Within DD-PBE0, HfO8Ti3 (P2/m, no. 10) is found to have a theoretical band gap of 3.45 eV.

Within rigid-ion Morse (force field), Mg3O5Zn2 (R-3m, no. 166) (at 6 GPa) is found to have a volume of 9.0 Å³ per atom.

Within GGA-PBEsol, Sc6CuAuIn4 (I4/mmm) is found to have a formation energy of -0.52 eV per atom.

Within r²SCAN, AgLuSSe (R-3m, no. 166) is found to have a lowest optical phonon at the zone centre (negative if imaginary) of 48.12 cm⁻¹, a mean electronic relative permittivity of 7.585 and a long-wavelength refractive index (mean over directions) of 2.754.

AgCdO4Sb (I-4, no. 82) (using the AgZnSbO4 cell parameters) was studied in GGA-PBEsol (remark: without LO-TO splitting), where its highest zone-center phonon equals 707 cm⁻¹.

Sb2CrO2S3 (I4/mmm) was studied in HSE06, where its theoretical band gap equals 0.00 eV.

Al2CdTe4 (P-42m, no. 111) was studied in HLE16 (remark: doubtful), where its hole mass (harmonic mean over directions) equals 1.024 m_e.

Within r²SCAN+SOC, CsF3Ge (R3c, no. 161) is found to have a hole mass (harmonic mean over directions) of 1.412 m_e.

Within PET-OMAD-S (machine-learned potential), InLaSi2 (P-3m1, no. 164) (remark: without LO-TO splitting) is found to have a highest zone-center phonon of 303 cm⁻¹.

H6Mg2Sr (P4/mmm, no. 123) was studied in PET-OMAD-S (machine-learned potential), where its formation energy equals -0.36 eV per atom.

Within r²SCAN, AuCu2SiS4 (I-42m) is found to have a resistivity from phonons at 300 K (in the basal plane) of 111.2 μΩ cm, a resistivity from phonons at 300 K (along c) of 174.5 μΩ cm, an electron-phonon coupling constant λ of 0.516 and an electrons' mean free path at 300 K of 2.074 nm.

Within optB86b-vdW, Br4Cl2Li2Re (P-1, no. 2) (remark: not the ground state; doubtful) is found to have an electron effective mass of 1.80 electron masses.

Cd3PBrI2 (Pm) was studied in optB88-vdW, where its theoretical band gap equals 1.11 eV.

Within HSE06, SiSr2Zn (Amm2, no. 38) is found to have a lowest optical phonon at the zone centre (negative if imaginary) of 93.33 cm⁻¹.

Within HISS, AlV4W (P4/mmm, no. 123) is found to have a density of states within about 0.4 eV of the Fermi level of 0.574 states/eV per atom.

Within GGA-PBEsol, Al2GaN3 (Imm2, no. 44) (at 20 GPa) is found to have a lowest optical phonon at the zone centre (negative if imaginary) of 207.9 cm⁻¹, a mean electronic relative permittivity of 4.809 and a long-wavelength refractive index (mean over directions) of 2.193. In the lab, Al2GaN3 (alloy, P63mc) shows a refractive index of 2.174 (film, in the basal plane, prism coupling at 632.8 nm).